Computed values

With DFT-r2SCAN, we obtain for the tantalum rhenium molybdenum phosphide TaReMoP3 [Cm, no. 8] a V/N of 14.7 Å³ per atom. With SevenNet-l3i5 (machine-learned potential), we obtain for the Er-Pd-Sn compound ErPdSn [P-62m, no. 189] a V/N of 21.6 Å³ per atom. With PET-OMat-S (machine-learned potential), we obtain for ordered Ba0.5Sr0.5Cu2 [Immm, no. 71] a V/N of 23.5 Å³ per atom. Calculations on ordered GaAs0.8Sb0.2 [R3m, no. 160] (3 GPa) with DFT-r2SCAN yield a V/N of 23.0 Å³ per atom. With PET-OMAD-S (machine-learned potential), we obtain for ZrAuAl [P63/mmc] (-1.5% uniaxial strain along [11-20]) a V/N of 17.8 Å³ per atom. Calculations on ordered Ba0.5Sr0.5Ru2GeAs0.5P0.5 [Amm2, no. 38] with r²SCAN+SOC yield a V/N of 20.0 Å³ per atom. Calculations on Ag2GaBS4 [I-4] with DFT-r2SCAN yield a V/N of 18.8 Å³ per atom. Calculations on hcp rhenium [P63/mmc, no. 194] with DFT-PBEsol yield a V/N of 14.6 Å³ per atom. In experiments on Re (P63/mmc), the volume is 14.71 Å³/atom (diffraction). With DFT-r2SCAN, we obtain for the Nb-Ta-Mo compound Nb2TaMo2 [I4/mmm, no. 139] a V/N of 17.0 Å³ per atom. Calculations on BaNb2F6 [P-31m] with DFT-PBEsol yield a V/N of 14.8 Å³ per atom. Calculations on the potassium sulfide KS8 [I4/mmm, no. 139] with DFT (LDA) yield a V/N of 26.0 Å³ per atom. With DFT (LDA), we obtain for ordered Hg0.4Zn0.6S0.8Se0.2 [Imm2, no. 44] a V/N of 21.5 Å³ per atom. Calculations on ordered In0.5Ga0.25Al0.25N [Pm, no. 6] with GFN1-xTB (tight binding) yield a V/N of 14.9 Å³ per atom. With rev-vdW-DF2, we obtain for Sc2CSb [P63/mmc, no. 194] a V/N of 17.8 Å³ per atom. Calculations on A15 Nb3Ir with DFT-r2SCAN yield a V/N of 17.1 Å³ per atom. In experiments on it, the volume is 16.92 Å³/atom (diffraction). With DFT-PBEsol, we obtain for ordered Hg0.5Cd0.5SnSe2 [C2/m, no. 12] a V/N of 24.3 Å³ per atom.